First-principles data

KSrBi [P4/nmm] by r²SCAN, of the electrons alone, at long wavelengths -> birefringence 0.203, n 2.469
PbICl3 [C2/m] by r²SCAN, of the electrons alone, at long wavelengths -> birefringence 0.528, n 2.087
RbCu2VS4 [Ama2] by r²SCAN, of the electrons alone -> birefringence 0.305, n 2.379
lead uranate (PbUO4) [R-3m] by r²SCAN, of the electrons alone, at long wavelengths -> birefringence 0.020, n 2.675
LiS8Sb5 [P-1] by r²SCAN, of the electrons alone, at long wavelengths -> birefringence 0.682, n 3.103
CdRbSe4V [I-4] by r²SCAN, of the electrons alone -> birefringence 0.242, n 2.448
NaBeP [P63/mmc] by r²SCAN, of the electrons alone, at long wavelengths -> birefringence 0.385, n 2.560
tin monoxide (SnO) [Pmn21] by r²SCAN, of the electrons alone -> birefringence 0.356, n 2.516; vs observed: SnO (P4/nmm): refractive index 2.78 (at 589 nm)
Pt2RbSe3 [R-3m] by r²SCAN, of the electrons alone, at long wavelengths -> birefringence 1.189, n 2.940
lead fluoride (PbF2) [P-3m1] by r²SCAN, of the electrons alone, at long wavelengths -> birefringence 0.105, n 1.855; vs observed: PbF2 (phase not stated): refractive index 1.75 (single crystal, at 1000 nm)
FeOCl-type zirconium nitride bromide by r²SCAN, of the electrons alone -> birefringence 0.519, n 2.275
magnesium oxalate (MgC2O4) [P21/c] by r²SCAN, of the electrons alone, at long wavelengths -> birefringence 0.143, n 1.665
ThO(CO3) [Pmm2] by r²SCAN, of the electrons alone -> birefringence 0.071, n 1.734
MgIn2Te4 [I-42m] by r²SCAN, of the electrons alone, at long wavelengths -> birefringence 0.051, n 2.780
rhombohedral AlBiO3 by HSE06, of the electrons alone, at long wavelengths -> birefringence 0.050, n 2.258
kesterite-type copper zinc germanium sulfide by r²SCAN, of the electrons alone, at long wavelengths -> birefringence 0.010, n 2.861; vs observed: refractive index 2.65 (at 886 nm, variable-angle spectroscopic ellipsometry)